Compound; Space group; Case; Method; Result; experiment
Al2PSb; P3m1; -1.5% biaxial strain in the (0001) plane; PBE+D3(BJ); computed electronic band gap 0.41 eV; -
calcite-type MgCO3; -; -; r²SCAN; "unit-cell parameter a 4.634 Å; cell length c 14.89 Å; mass density 3.033 g/cc; mean nearest-neighbour distance 1.450 Å"; a = 4.633, c = 15.016 Å (magnesite, synthetic), density = 3.01 g/cm³ (magnesite, at STP)
hexagonal HfB2; -; under +1.5% shear between [1-100] and [11-20]; GGA-PBEsol; "λ 0.124; electron mean free path at room temperature 48.73 nm"; -
sellaite (MgF2); -; -; optB88-vdW; mean atomic volume 11.4 Å³/atom; volume = 10.73 Å³/atom (diffraction)